Calculated properties

PtTe (R-3m) was studied in optB88-vdW, where its unit-cell edge length a equals 4.011 Å and its unit-cell parameter c equals 20.546 Å. When it is measured, a = 3.961, c = 19.815 Å (ZrCl-type rhombohedral, 200 K, hexagonal setting, single crystal x-ray diffraction). Within r2SCAN meta-GGA, indium monobromide (Cmcm) is found to have a unit-cell edge length a of 4.572 Å, a b-axis lattice constant of 12.427 Å and a unit-cell parameter c of 4.578 Å. When it is measured, a = 4.46, b = 12.39, c = 4.73 Å (diffraction, on the paper's own axes).